Simulation summary

Q: What does PBE+D3(BJ) give for a phosphorus dopant on a selenium site (next to 3 Mo) in TaMoSe₄ [P6̄m2] (1 of 16 replaced)?
A: The cell parameter a is 3.354 Å, the lattice constant c is 12.49 Å, the avg. dopant–NN distance (3 neighbors) is 2.413 Å and the ΔV_atom/V_atom is -1.187 %.

Q: What does PBEsol give for alpha-quartz silicon(IV) oxide?
A: The cell parameter a is 4.959 Å and the lattice constant c is 5.452 Å.
Experiment gives it a = 4.913, c = 5.405 Å (alpha-quartz, powder XRD).

Task: estimate the PBE result for a tin dopant on a titanium site in Ti₃MnO₈ [P6₃mc] (1 of 6 replaced).
Answer: cell parameter a 6.042 Å, lattice constant c 8.827 Å, avg. dopant–NN distance (6 neighbors) 2.086 Å and ΔV_atom/V_atom 2.567 %

Task: estimate the PBE result for CaMgF₄ [Cmmm].
Answer: cell parameter a 6.978 Å, b-axis lattice constant 7.130 Å and lattice constant c 3.329 Å

Task: estimate the PBE result for a nitrogen dopant on an oxygen site in titanium(II) oxide [Pm3̄m] (1 of 12 replaced).
Answer: cell parameter a 4.086 Å, avg. dopant–NN distance (4 neighbors) 1.995 Å and ΔV_atom/V_atom 0.331 %

Q: What does PBE give for FeB-type titanium monosilicide?
A: The cell parameter a is 6.532 Å, the b-axis lattice constant is 3.648 Å, the lattice constant c is 5.007 Å, the density is 4.228 g cm⁻³, the nearest-neighbor distance averaged over all atoms is 2.487 Å and the shortest interatomic distance is 2.406 Å.
When it is measured, a = 6.55, b = 3.64, c = 4.99 Å (published cell of synthetic TiSi, on the paper's own axes) and the density is 4.32 g/cm³ (orthorhombic, theoretical density).

Q: What does PBE give for a sulfur dopant on a nitrogen site in ScGaN₂ [R3̄m] (1 of 14 replaced)?
A: The cell parameter a is 3.178 Å, the lattice constant c is 15.28 Å, the avg. dopant–NN distance (6 neighbors) is 2.446 Å and the ΔV_atom/V_atom is 4.609 %.

Task: estimate the PBEsol result for rock-salt stannous selenide [Fm3̄m].
Answer: cell parameter a 5.942 Å
When it is measured, a = 6.02 Å (halite, 298 K).

Task: estimate the PBE result for InAlP₂ [P3m1].
Answer: cell parameter a 4.041 Å and lattice constant c 13.31 Å

Task: estimate the PBE result for a tin dopant on a titanium site (site 1 of 2) in Zr₂Ti₃N₅ [C2/m] (1 of 9 replaced).
Answer: cell parameter a 10.42 Å, b-axis lattice constant 3.142 Å, lattice constant c 7.696 Å, avg. dopant–NN distance (6 neighbors) 2.215 Å and ΔV_atom/V_atom 2.330 %

Q: What does PBE give for CoCuSi₄ [R3̄m]?
A: The cell parameter a is 3.884 Å, the lattice constant c is 18.99 Å, the density is 4.716 g cm⁻³, the nearest-neighbor distance averaged over all atoms is 2.329 Å and the shortest interatomic distance is 2.290 Å.

Task: estimate the PBEsol result for Br substituting for Se in trigonal Se [P3221] (1 in 27).
Answer: cell parameter a 4.100 Å, lattice constant c 5.099 Å, avg. dopant–NN distance (2 neighbors) 2.831 Å and ΔV_atom/V_atom 1.977 %

Q: What does PBE+D3(BJ) give for Sb substituting for Se (site 3 of 5) in Pt3TeSe5 [P3m1] (1 in 20)?
A: The cell parameter a is 3.831 Å, the lattice constant c is 14.57 Å, the avg. dopant–NN distance (3 neighbors) is 2.673 Å and the ΔV_atom/V_atom is 0.608 %.

Q: What does PBEsol give for WMoSi₄ [Cmmm]?
A: The cell parameter a is 4.525 Å, the b-axis lattice constant is 7.828 Å, the lattice constant c is 4.527 Å, the density is 8.120 g cm⁻³, the nearest-neighbor distance averaged over all atoms is 2.594 Å and the shortest interatomic distance is 2.585 Å.

Task: estimate the PBEsol result for a hafnium dopant on a niobium site (site 1 of 2) in TiNb₂CN₂ [Imm2] (with 10% hafnium).
Answer: cell parameter a 3.074 Å, b-axis lattice constant 4.355 Å, lattice constant c 9.297 Å, avg. dopant–NN distance (6 neighbors) 2.200 Å and ΔV_atom/V_atom 0.657 %

Task: estimate the r2SCAN+D3(BJ) result for gamma-InSe [R3m].
Answer: cell parameter a 4.023 Å and lattice constant c 25.31 Å
In experiments on it, a = 4.005, c = 24.96 Å (rhombohedral, X-ray diffraction).

Q: What does PBEsol give for a gold dopant on a platinum site in B19 MoPt (with 6.25% gold)?
A: The cell parameter a is 4.461 Å, the b-axis lattice constant is 2.722 Å, the lattice constant c is 4.918 Å, the avg. dopant–NN distance (12 neighbors) is 2.787 Å and the ΔV_atom/V_atom is 0.394 %.

Q: What does PBEsol give for an aluminum dopant on a tin site in zinc tin antimonide [I4̄2d] (with 12.5% aluminum) (remark: doubtful: the k-mesh, or the interpolation on it, may be too coarse)?
A: The cell parameter a is 6.305 Å, the lattice constant c is 12.35 Å and the ΔV_atom/V_atom is -1.285 %.

Task: estimate the PBE result for InGa₅P₆ [P3m1].
Answer: cell parameter a 3.931 Å and lattice constant c 19.49 Å

Task: estimate the LDA result for spinel Lu₂CdS₄.
Answer: cell parameter a 10.87 Å
Measurements on it find a = 11 Å (spinel).

Task: estimate the PBEsol result for MgSiO3 [C2/m].
Answer: cell parameter a 10.69 Å, b-axis lattice constant 2.800 Å and lattice constant c 6.335 Å

Q: What does LDA give for MgCdZn₃S₅ [R3m]?
A: The cell parameter a is 3.838 Å, the lattice constant c is 47.52 Å, the density is 4.053 g cm⁻³, the nearest-neighbor distance averaged over all atoms is 2.323 Å and the shortest interatomic distance is 2.282 Å.

Task: estimate the PBEsol result for a silicon dopant on an aluminum site in In₂GaAlO₆ [P6̄m2] (1 of 4 replaced).
Answer: cell parameter a 3.304 Å, lattice constant c 11.99 Å, avg. dopant–NN distance (5 neighbors) 1.774 Å and ΔV_atom/V_atom 0.685 %

Task: estimate the r2SCAN result for Nb substituting for Ti in ZrTiO4 [C2/m] (1 in 6).
Answer: cell parameter a 12.81 Å, b-axis lattice constant 3.889 Å, lattice constant c 6.811 Å, avg. dopant–NN distance (5 neighbors) 1.966 Å and ΔV_atom/V_atom 1.315 %

Q: What does PBE give for Te substituting for S in galena (PbS) [Fm-3m] (1 in 16)?
A: The cell parameter a is 6.048 Å, the avg. dopant–NN distance (6 neighbors) is 3.143 Å and the ΔV_atom/V_atom is 1.988 %.

Task: estimate the r2SCAN result for an arsenic dopant on a silicon site (next to 4 Si) in SnGeSi₄ [P3m1] (1 of 16 replaced).
Answer: cell parameter a 4.028 Å, lattice constant c 9.793 Å, avg. dopant–NN distance (4 neighbors) 2.487 Å and ΔV_atom/V_atom 0.556 %

Task: estimate the PBE result for an yttrium dopant on a barium site in BaSrO₂ [P4/mmm] (1 of 8 replaced).
Answer: cell parameter a 3.795 Å, lattice constant c 5.372 Å, avg. dopant–NN distance (6 neighbors) 2.385 Å and ΔV_atom/V_atom -3.519 %

Q: What does r2SCAN give for Ga substituting for Ge in SnGeSiN4 [Imma] (1 in 4)?
A: The cell parameter a is 5.895 Å, the b-axis lattice constant is 5.935 Å, the lattice constant c is 8.378 Å, the avg. dopant–NN distance (6 neighbors) is 2.059 Å and the ΔV_atom/V_atom is 0.575 %.

Q: What does PBE give for a niobium dopant on a titanium site (next to 1 Hf, 3 Ti and 12 W) in HfZrTi₂W₈ [P3m1] (with 25% niobium)?
A: The cell parameter a is 5.379 Å, the lattice constant c is 8.635 Å, the avg. dopant–NN distance (16 neighbors) is 3.155 Å and the ΔV_atom/V_atom is 0.139 %.

Task: estimate the PBE+D3(BJ) result for a selenium dopant on a chlorine site in ZrPCl [P3m1] ((0001)-oriented, in-plane biaxial strain of +0.8%, 1 of 9 sites doped).
Answer: cell parameter a 3.691 Å, lattice constant c 5.824 Å, avg. dopant–NN distance (3 neighbors) 2.724 Å and ΔV_atom/V_atom -1.280 %

Task: estimate the PBEsol result for Cu6ZnBi [P-6m2].
Answer: cell parameter a 5.487 Å, lattice constant c 4.179 Å, density 9.993 g cm⁻³, nearest-neighbor distance averaged over all atoms 2.552 Å and Zn–neighbour distance averaged over the 12 closest atoms 2.682 Å

Q: What does PBE+D3(BJ) give for W₂SSe₃ [C2/m]?
A: The cell parameter a is 25.88 Å, the b-axis lattice constant is 3.249 Å, the lattice constant c is 5.621 Å, the density is 9.148 g cm⁻³, the nearest-neighbor distance averaged over all atoms is 2.470 Å and the β (conventional cell) is 102.0 deg.